{"compound": "GaO", "space_group": "Immm", "system": "+4.5% biaxial strain in the (001) plane", "method": "DFT-r2SCAN", "computed E_g (direct) [eV]": 1.641}
{"compound": "Pb4Hg2Se5Te", "space_group": "P-3m1", "method": "DFT-r2SCAN", "average DOS within approximately ±0.4 eV of the Fermi level [states/eV per atom]": 0.191}
{"compound": "BaZrPt", "space_group": "P4/nmm", "method": "DFT-r2SCAN", "300 K lattice-scattering resistivity in the basal plane [μΩ·cm]": 34.05, "c-axis electron-phonon resistivity at 300 K [μΩ·cm]": 64.48, "λ_e-ph": 0.464, "conduction-electron mean free path at 300 K [nm]": 4.063}
{"compound": "calcite-type GaBO3", "system": "+1.6% uniaxial strain along [0001]", "method": "DFT-PBEsol", "min. optical phonon freq. at Γ (imag. as negative) [1/cm]": 211.3, "average lattice thermal conductivity at 300 K [W/m-K]": 15.04, "κ_L (⊥ c, 300 K) [W/m-K]": 14.84, "lattice thermal conductivity κ_L along c at 300 K [W/m-K]": 15.44, "directionally averaged lattice thermal conductivity at 300 K without isotope scattering [W/m-K]": 15.28}
{"compound": "Na3In2GaO6", "space_group": "P-31m", "method": "DFT-r2SCAN", "a [Å]": 5.406, "c [Å]": 5.657, "density [g/cc]": 5.385, "mean nearest-neighbour distance [Å]": 2.176, "shortest In–neighbor distance in the first coordination shell [Å]": 2.188, "longest center-to-vertex distance in the In coordination polyhedron [Å]": 2.188}
{"compound": "Mg2Hg3S4Te", "space_group": "R3m", "method": "DFT-HSE06", "V/N [Å³ per atom]": 26.7}
{"compound": "Sn3Ge3SeSTe4", "space_group": "Cm", "method": "PET-OMat-S (machine-learned potential)", "V/N [Å³ per atom]": 29.0}
{"compound": "In5NP4", "space_group": "R3m", "system": "-1.5% uniaxial strain along [0001]", "method": "HISS", "computed band gap [eV]": 0.41}
{"compound": "BaSrBiAsO6", "space_group": "R3", "method": "LC-ωPBE", "computed E_g (direct) [eV]": 9.309, "elastic tensor component C11 [GPa]": 179.4, "elastic tensor component C12 [GPa]": 171.4, "elastic tensor component C13 [GPa]": 117.9, "elastic tensor component C33 [GPa]": 223.6, "elastic tensor component C44 [GPa]": 23.90}
{"compound": "InAl2GaBAs5", "space_group": "Cm", "method": "DFT-HSE06", "V/N [Å³ per atom]": 21.8}
{"compound": "Mn3Te4", "space_group": "R-3m", "method": "rVV10", "bulk modulus B_0 [GPa]": 33}
{"compound": "InGaY4Sb6", "space_group": "Cm", "method": "DFT-r2SCAN", "heat of formation [eV atom⁻¹]": -0.70}
{"compound": "orthorhombic PtSi", "space_group": "Pnma", "method": "DFT-PBEsol", "a [Å]": 5.573, "lattice parameter b [Å]": 3.610, "c [Å]": 5.923, "density [g/cc]": 12.44, "mean nearest-neighbour distance [Å]": 2.422, "experiment": "a = 5.61, b = 3.6, c = 5.95 Å (powder, X-ray diffraction, on the paper's own axes), density 12.4 g/cm³ (300 K)"}
{"compound": "TaTiN2", "space_group": "Pmma", "method": "MACE-MPA-0 (machine-learned potential)", "remark": "without LO-TO splitting", "maximum zone-center phonon frequency (no LO-TO splitting) [1/cm]": 519}
{"compound": "WSeS", "space_group": "P-6m2", "system": "2 + 2 superlattice", "method": "r2SCAN+D3(BJ)", "highest Gamma-point phonon wavenumber of the calculated cell [1/cm]": 430.6}
{"compound": "LaZnAsN", "space_group": "R3m", "method": "HSEsol+SOC", "computed band gap [eV]": 0.00}
{"compound": "Fr5HF4", "space_group": "I4/m", "method": "DFT-r2SCAN", "ε(0)": 9.9}
{"compound": "Cd3ZnSTe3", "space_group": "Amm2", "method": "HISS", "computed band gap [eV]": 1.17}
{"compound": "antiperovskite Lu3AlC", "method": "HISS", "average DOS within approximately ±0.2 eV of the Fermi level [states/eV per atom]": 0.092}
{"compound": "K2Ag2TiS4", "space_group": "C222", "method": "DFT-r2SCAN", "remark": "without LO-TO splitting", "maximum zone-center phonon frequency (no LO-TO splitting) [1/cm]": 408}
{"compound": "MgAg5", "space_group": "F-43m", "method": "DFT-PBEsol", "min. optical phonon freq. at Γ (imag. as negative) [1/cm]": -40.24}
{"compound": "TaRe", "space_group": "Pm-3m", "method": "DFT-PBEsol", "remark": "without LO-TO splitting", "maximum zone-center phonon frequency (no LO-TO splitting) [1/cm]": 170}
{"compound": "Cd5HgSe2Te4", "space_group": "C2", "method": "optB88-vdW", "remark": "doubtful: it includes the strain energy of another functional's geometry", "ΔH_mix relative to Hg3SeTe2 (I-4m2) and Cd3SeTe2 (I-4m2) [meV per atom]": 5.011}
{"compound": "In4C2SSe", "space_group": "I-4", "method": "DFT-PBEsol", "remark": "without LO-TO splitting", "maximum zone-center phonon frequency (no LO-TO splitting) [1/cm]": 614}
{"compound": "NbPd2Al3", "space_group": "P4/mmm", "method": "r2SCAN+SOC", "V/N [Å³ per atom]": 15.0}
{"compound": "AgCu2PTe4", "space_group": "I-42m", "method": "DFT-PBEsol", "elastic tensor component C44 [GPa]": 28.15, "Voigt-Reuss-Hill Poisson ratio ν_VRH": 0.344, "polycrystalline longitudinal sound velocity [km/s]": 3.744, "transverse sound velocity v_t of the polycrystalline aggregate [km/s]": 1.827, "θ_D from elastic constants [K]": 205.6}
{"compound": "Sc3MgO", "space_group": "Pm-3m", "method": "SevenNet-l3i5 (machine-learned potential)", "V/N [Å³ per atom]": 18.0}
{"compound": "Ag3Cu", "space_group": "P4/mmm", "method": "DFT-HSE06", "remark": "doubtful: it includes the strain energy of another functional's geometry", "heat of formation [eV atom⁻¹]": 0.05}
{"compound": "HfTiMnNi", "space_group": "P4mm", "system": "on the lattice of HfTiMnRh", "method": "DFT-r2SCAN", "average DOS within approximately ±0.2 eV of the Fermi level [states/eV per atom]": 0.667, "mean Fermi speed [10⁵ m/s]": 3.508}
{"compound": "Ga7As3Sb4", "space_group": "R3m", "method": "DFT-r2SCAN", "V/N [Å³ per atom]": 26.2}
{"compound": "TaPt", "space_group": "P4/mmm", "method": "PET-OMAD-S (machine-learned potential)", "min. optical phonon freq. at Γ (imag. as negative) [1/cm]": 112.6}
{"compound": "ZrRhCuSi2", "space_group": "I-4m2", "method": "DFT-PBEsol", "heat of formation [eV atom⁻¹]": -0.81}